Computed values

With PBE, we obtain for In2O3 (Pbcn) (shear strain of +4.5% between the [010] and [100] directions) (remark: doubtful) an orientationally averaged effective hole mass (harmonic average) of 2.388 mₑ. Calculations on rock-salt SiC (Fm-3m) with PBE yield an average volume per atom of 8 Å^3/atom. Experimentally, SiC (R3m) has a volume of 10.33 Å³/atom (diffraction).